Computed values

[HSE06] cubic YPtSb (F-43m), -1% biaxial strain parallel to (001): computed E_g^dir = 1.081 eV; vs measured: unstrained YPtSb (F-43m): band gap 0.16 eV (high-temperature resistivity)